Computed values

ordered Mg0.25Zn0.75O [P3m1, #156], N_O (site 1 of 4), sublattice concentration 1/16 by HSE => calculated width of the largest electronic gap close to EF 1.533 eV, calculated E_gap (HOMO-LUMO) 0.000 eV, highest spin moment of any atom 0.455 μ_B; vs measured: Mg0.25Zn0.75O (alloy, P63mc): band gap 3.83 eV (film, optical absorption)
Al3BN4 [Cmc21, #36], Ge_B, sublattice concentration 1/8 by r²SCAN => substitution energy E_sub 3.52 eV
(1 0 0)-oriented LaSi2TaO8 surface [I-4m2, #119], 3.4 Å thick by HSE06@PBE => EA 4.16 eV
(11-20)-oriented Ga2NAs surface [P3m1, #156], 7.2 Å thick by GGA-PBEsol => EA 4.22 eV
3R-MoS2, 2D slab, 2 monolayers by PBE+D3(BJ) => cleavage energy Ecl 0.55 J/m²
CuAgI2 [P-4m2, #115] by GFN1-xTB (tight binding) => cell volume per atom 32.7 Å^3/atom
ordered Sn0.75Si0.25O2 [P2/m, #10] by rVV10 => hole eff. mass (directional harmonic avg.) 1.642 m_0
1T-TaS2 [P-3m1, #164] by PBE+D3(BJ) => density of states N(E) averaged over approximately EF ± 0.2 eV 0.468 states/eV per atom, avg. Fermi velocity vF 5.561 10⁵ m/s
ordered WSi0.5Ge0.5 [Pmm2, #25], neutral V_W (next to 4 Ge and 2 Si), 32-atom supercell by GGA-PBE => density of states N(E) averaged over approximately EF ± 0.4 eV 0.450 states/eV per atom
SC16 GaAs by WC (remark: doubtful: it includes the strain energy of another functional's geometry) => E_f -0.20 eV atom⁻¹; vs measured: GaAs (F-43m): formation enthalpy -71 kJ/mol (298 K)
(0 1 0)-oriented ordered AlP0.5As0.5 surface [Cm, #8], 6.0 Å thick by GGA-PBE => EA 5.08 eV
ordered SnS1.5Se0.5 [P3m1, #156] by revTPSS => calculated width of the largest electronic gap close to EF 0.680 eV, calculated E_gap (HOMO-LUMO) 0.680 eV
Li3BN2 [I41/amd, #141], O_N, sublattice concentration 1/8 by GGA-PBEsol => substitution energy E_sub -1.00 eV
(0 1 0)-oriented VCrH surface [Cm, #8], 7.2 Å thick by LDA (remark: doubtful) => calculated E_gap 0.00 eV
wurtzite CdTe [P63mc, #186], neutral V_Te, supercell size: 36 atoms, chemical potential limit: Te-rich by GGA-PBE => formation energy 2.67 eV
CrPCl [P3m1, #156], 2D slab, 1 monolayer by rev-vdW-DF2 => net spin moment 0.67 μ_B/atom
Ga4As3Bi [Pmm2, #25], Si_As (site 1 of 2), dopant: Si, 16.7% by PW91 => density of states N(E) averaged over approximately EF ± 0.4 eV 0.152 states/eV per atom
PtNi3Si4 [Pm] by GGA-PBEsol => cell volume per atom 12.6 Å^3/atom
GeSiO4 [Pmmm] by GGA-PBEsol (remark: doubtful: it includes the strain energy of another functional's geometry) => E_f -2.20 eV atom⁻¹
Pb3SnS4 [P4/mmm] by GGA-PBE => calculated E_gap (HOMO-LUMO) 0.000 eV
HfSnO4 [P21/c, #14] by GGA-PBEsol => calculated E_gap 2.56 eV
CoNiSi2 [Pmm2], (110) surface, 8.6 Å film by GGA-PBE => net spin moment 0.00 μ_B/atom
ordered MoSe1.5Te0.5 [P3m1, #156], N_Se (site 3 of 3), doped at 1 in 12, biaxially strained by -1.5% in the (0001) plane by r2SCAN+D3(BJ) (remark: doubtful) => total spin magnetic moment of the cell 0.125 μ_B, highest spin moment of any atom 0.017 μ_B
InGa3TeSe3 [P3m1], neutral Ga-on-In antisite, under -0.75% of biaxial strain in the (0001) plane (on the ordered crystal's own axes), 32-atom cell by HSE => calculated width of the largest electronic gap close to EF 1.302 eV, calculated E_gap (HOMO-LUMO) 1.302 eV
fcc Cu, neutral V_Cu, 27 atoms per supercell, pure elements as reference by RPBE (remark: doubtful: it includes the strain energy of another functional's geometry) => formation energy 0.90 eV; vs measured: Cu (Fm-3m): vacancy formation energy 1.31 eV (monovacancy formation enthalpy, two-state trapping model fit, positron annihilation Doppler broadening)
(1 1 0)-oriented zinc blende AlP surface [F-43m, #216], 3.8 Å thick by PBE+D3 => EA 3.55 eV
CuO, thin (101)-oriented layer, thickness ~8 Å, S replacing the outermost O atoms by GGA-PBEsol => work function Φ 5.31 eV
(1 0 0)-oriented HfSiO4 surface [Pmn21, #31], 8.9 Å thick by revPBE => EA 2.13 eV
Ni3Zn2O8 [P63mc, #186], neutral V_Zn (6-fold site), 26-atom supercell by r²SCAN => mean outward relaxation of the nearest neighbours around the defect 0.068 angstrom, largest atomic shift in the host crystal 0.079 angstrom
ordered W0.5Mo0.5SSe [P3m1, #156], Ta_W, sublattice concentration 1/4 by r2SCAN+D3(BJ) => lattice parameter a 3.261 angstrom, c-axis length 12.52 angstrom, avg. dopant–NN distance (6 neighbors) 2.495 angstrom, atomic volume change ΔΩ/Ω0 0.529 %
hexagonal YPdAl by GGA-PBEsol => cell volume per atom 19.4 Å^3/atom
(0 1 0)-oriented beta-ZrSi surface [Cmcm, #63], 14.9 Å thick by WC (remark: doubtful: it includes the strain energy of another functional's geometry) => surface energy per unit area 2.16 J/m²